First-principles data

Compound	Space group	experimental value	Method	Result
Li2MgGeO4	Pmn21	band gap = 5.47 eV (orthorhombic Pmn2_1, powder, 300 K, diffuse reflectance spectroscopy)	HSE06	calculated min. direct gap 5.85 eV
Na2Ba3C4N8	P21/c	-	HSE06	calculated min. direct gap 4.56 eV; calculated E_g^SOC 4.56 eV
wurtz-stannite Ag2HgGeS4	Pmn21	-	HSE06	calculated min. direct gap 1.35 eV
Ag2KSbSe4	Ama2	-	HSE06	calculated min. direct gap 0.57 eV